Pb$_2$SSe (R-3m, no. 166), neutral vacancy on the sulfur sublattice, 28-atom supercell / DFT-PBE / calculated widest DOS gap near the Fermi level E$_F$: 0.411 eV / calculated energy separation between the highest filled and lowest empty states: 0.411 eV; vs measured: undoped PbS0.5Se0.5 (alloy, Fm-3m): band gap = 0.33 eV (300 K)
ScAlO3 (R3m), (11-20) surface, 11.2 Å film / DFT-PBE / calculated minimum direct band gap: 3.804 eV
In$_3$GaS$_4$ (Cm, no. 8), free-standing 2D crystal, 1-layer slab / SevenNet-l3i5+D3(BJ) (machine-learned potential) / cleaving energy: 0.26 J m⁻²
Ga7AlAs8 (Pm), neutral As vacancy (site 5 of 6), 32-atom cell, from the pure elements / r2SCAN+D4 (remark: doubtful: it includes the strain energy of another functional's geometry) / E$_{form}$: 3.85 eV
Janus SnSSe (P3m1, no. 156), free-standing 2D crystal, number of layers: 4 / PBE+D3 (remark: doubtful) / ionization potential: 5.45 eV
ZrTiN$_2$ (R-3m, no. 166) / DFT-PBE / E$_{form}$: -1.71 eV/atom
orthorhombic platinum silicide (Pnma, no. 62) / SevenNet-l3i5 (machine-learned potential) / volume per atom: 15.4 A^3/atom; vs measured: volume = 14.79 Å³/atom (diffraction)
wurtzite ZnSe (P63mc), (10-10) surface, 10.5 Å film / DFT-PBE / surface energy: 0.28 J m⁻²; vs measured: ZnSe (F-43m): surface energy = 0.6 J/m² ((110) face, fracture energy, fracture experiments)
Ga5Al3N3Sb4As (P3m1) / DFT-PBE (remark: doubtful: it includes the strain energy of another functional's geometry) / E$_{form}$: 0.02 eV/atom
SiGe$_7$ (P-43m, no. 215) / DFT-PBE / Debye temperature derived from elastic moduli: 353.6 K
β-GaAlO$_3$ (C2/m, no. 12), (100) face, t$_{film}$ = 11.8 Å / HSE06@PBE / calculated minimum direct band gap: 4.739 eV; vs measured: GaAlO3 (alloy, R-3c): band gap = 6.45 eV (film, XPS energy-loss onset)
AgCuAl$_3$ (P3m1, no. 156), neutral vacancy on the aluminum sublattice (12-fold site), 30-atom supercell / DFT-PBEsol / density of states within about 0.4 eV of the Fermi energy: 0.290 states/eV per atom
ZrOSe (P4/nmm), neutral H interstitial, 24-atom cell, from the pure elements / DFT-r2SCAN / E$_{form}$: 2.22 eV
BiSb$_3$Se$_2$Te$_4$ (Pm, no. 6), free-standing 2D crystal, number of layers: 2 / rSCAN / calculated minimum direct band gap: 0.557 eV
Al$_4$SbAs$_3$ (P-43m, no. 215) / DFT-PBE / m$_e$*: 0.13 m_e
pyrite-type platinum diphosphide (Pa-3, no. 205), neutral lithium at an interstitial site, 24-atom cell, Pt-rich growth conditions / revTPSS (remark: doubtful: it includes the strain energy of another functional's geometry) / E$_{form}$: 1.62 eV
magnesium germanium nitride (P3m1, no. 156), (11-20) face, t$_{film}$ = 9.7 Å / PET-OMat-S (machine-learned potential) / surface energy: 1.06 J m⁻²
GeSi2N4 (P21/m), (010) surface, 5.9 Å film / PBE+D3(BJ) (remark: doubtful: it includes the strain energy of another functional's geometry) / surface energy: 2.65 J m⁻²
I-copper tungsten sulfide, free-standing 2D crystal, 1-layer slab / r2SCAN+rVV10 / CBM depth below vacuum: 4.09 eV
Na$_2$CuInP$_2$ (P-4m2, no. 115), (001) face, t$_{film}$ = 21.3 Å / DFT-PBE / CBM depth below vacuum: 2.16 eV
tellurium dioxide, (001)-oriented film, thickness t ≈ 9 Å / DFT-PBEsol / ionization potential: 5.29 eV
Ti$_3$CN$_2$ (P-3m1, no. 164), (10-10) face, t$_{film}$ = 10.5 Å / MACE-MPA-0 (machine-learned potential) / surface energy: 3.18 J m⁻²
Zn3SSeTe(11-20) surface (P3m1), 6.0 Å film / DFT-PBEsol / ionization potential: 5.58 eV
InGaSe$_2$ (P-3m1, no. 164) / PBE+D3(BJ) / direction-averaged hole mass m$_h$ (harmonic mean): 0.146 m_e / G$_H$: 16.51 GPa / VRH-averaged elastic modulus E: 41.68 GPa / elastic stiffness constant C$_{11}$: 75.42 GPa / elastic stiffness constant C$_{12}$: 22.58 GPa
Li$_4$Nb$_3$Mn$_3$Te$_2$O$_{16}$ (Cm, no. 8) / r2SCAN0 (remark: not the ground state) / calculated widest DOS gap near the Fermi level E$_F$: 2.756 eV / calculated energy separation between the highest filled and lowest empty states: 2.756 eV / largest on-site spin moment: 4.589 μ_B
Na$_5$Cd$_2$As$_3$ (I4/mmm, no. 139), sodium-site barium (11-fold site), 10% Ba doping / DFT-PBEsol / density of states within about 0.4 eV of the Fermi energy: 0.170 states/eV per atom
MnNi$_2$, (110)-oriented film, thickness t ≈ 8 Å / DFT-PBEsol / density of states within about 0.2 eV of the Fermi energy: 1.139 states/eV per atom / near-E$_F$ spin polarization: -28.09 % / largest on-site spin moment: 3.732 μ_B
W$_5$MoN$_6$ (Pmm2, no. 25), neutral vacancy on the nitrogen sublattice (site 3 of 4), 24-atom supercell / DFT-PBE / mean radial shift ⟨Δr⟩ of the defect's first neighbours (negative if inward): -0.051 Å / maximum host-atom displacement: 0.134 Å
Y2Al3GaN6 (P1) / DFT-PBEsol / E$_{form}$: -1.38 eV/atom
BiSb$_3$Te$_6$ (Cm, no. 8), neutral interstitial antimony, 30-atom supercell / PBE+D3(BJ) / maximum host-atom displacement: 0.723 Å
Si$_2$GeSn (P3m1, no. 156), neutral tin antisite on the germanium site, 36-atom simulation cell, with respect to the elemental phases / DFT-PBEsol / E$_{form}$: 0.11 eV
CsCl-type cesium iodide, (110) face, t$_{film}$ = 9.6 Å / DFT-PBEsol / calculated minimum direct band gap: 3.364 eV; vs measured: bulk CsI (Pm-3m): band gap = 6.4 eV (host lattice of activated phosphor)